{"formula": "cubic As1 Au1 P1", "sg": "P213", "xc": "PET-OMAD-S (machine-learned potential)", "ΔH_f [eV per atom]": -0.03}
{"formula": "tetragonal Ba2 Pd2 Pt2 Sb3", "sg": "I-4m2", "xc": "HSE06", "ΔH_f [eV per atom]": -0.94}
{"formula": "ScPt2Hg", "sg": "P4/mmm", "xc": "r²SCAN", "ΔH_f [eV per atom]": -0.73}
{"formula": "orthorhombic Co3 Rh1", "sg": "Imm2", "xc": "r²SCAN", "ΔH_f [eV per atom]": 0.01}
{"formula": "tetragonal Ni2 Rh5 Ti1", "sg": "I4/mmm", "xc": "PBEsol", "ΔH_f [eV per atom]": -0.28}
{"formula": "trigonal Ge1 Hf1 O6 Zr1", "sg": "P3m1", "xc": "r²SCAN", "ΔH_f [eV per atom]": -2.87}
{"formula": "monoclinic silicon(IV) selenide", "sg": "C2/c", "xc": "MACE-MPA-0 (machine-learned potential)", "ΔH_f [eV per atom]": -0.23, "lab value": "SiSe2 (Ibam): formation enthalpy = -180 kJ/mol (298 K, thermochemical tables)"}
{"formula": "C10H12N4O5S", "sg": "P1", "xc": "MACE-MPA-0+D3(BJ) (machine-learned potential)", "ΔH_f [eV per atom]": -0.51}